Calculated properties

PET-OMAD-S (machine-learned potential) predicts that hexagonal CuLi2Sb [P63/mmc, hexagonal] (remark: without LO-TO splitting) has a top zone-centre optical mode of 388 1/cm.

DFT-PBEsol gives orthorhombic ordered Si0.5Ge0.5O2 [Cmmm, orthorhombic] a density ρ of 5.313 g/cm³, an average nearest-neighbor distance of 1.806 Å, a length of lattice vector a of 6.053 Å, a b-axis length of 6.120 Å, a lattice constant c of 2.779 Å and a mean Si-site bond distance (CN = 6) of 1.796 Å.

When AlAs (F-43m) is measured, the volume is 22.67 Å³/atom (diffraction). PET-OMat-S (machine-learned potential) predicts that zinc-blende AlAs [F-43m] has an average volume per atom of 23.6 Å^3/atom.

PBE0 predicts that ScY2AlN4 [Cmmm] (on the lattice of ScIn2AlN4) has a calculated band gap of 1.88 eV.

When C (Fd-3m) is measured, the hole mass is 1.1 m_e (diamond, 300 K). GLLB-SC predicts that cubic C [Fd-3m, cubic] has a hole effective mass (harmonic mean over directions) of 0.339 m_0.

Experiment gives Zn (P63/mmc) a bulk modulus of 70 GPa (hexagonal). DFT-PBEsol predicts that hcp Zn has an incompressibility of 81 GPa.

PET-MAD-S 1.6 (machine-learned potential) predicts that rhombohedral KScTe2 [R-3m, rhombohedral] (remark: doubtful) has an isotropic average of the lattice thermal conductivity tensor at 300 K of 3.858 W/mK, a κL perpendicular to c at 300 K of 4.268 W/mK, a c-axis phonon thermal conductivity κph at T = 300 K of 3.038 W/mK and an isotropic average of the lattice thermal conductivity tensor at 300 K in the absence of isotopic disorder of 3.937 W/mK.

DFT-r2SCAN gives AlBPSb [P3m1] (at 12 GPa) a hole effective mass (harmonic mean over directions) of 0.302 m_0.

As measured, unstrained HfN (cubic, Fm-3m) has a density of 13.9 g/cm³. DFT-PBEsol gives rock-salt HfN (uniaxial [110] strain of +0.8%) a density ρ of 13.97 g/cm³, an average nearest-neighbor distance of 2.249 Å, a minimum distance from Hf to its nearest neighbors of 2.249 Å, a longest center-to-vertex distance in the Hf coordination polyhedron of 2.256 Å and a mean lateral strain ε_lat of -0.223 %.

DFT-r2SCAN gives β-cristobalite SiO2 [I-42d] (-1% uniaxial strain along [001]) a hole effective mass (harmonic mean over directions) of 3.148 m_0.

mBJ predicts that rock-salt BaTe [Fm-3m, cubic] (biaxial ε∥ = +1%, (110) plane) (remark: doubtful) has an electron effective mass m* of 0.43 m_0.

PET-OMat-S (machine-learned potential) gives trigonal Ag2AlCu [P3m1, trigonal] a lowest optical phonon frequency at Γ (imaginary shown as negative) of 45.80 1/cm.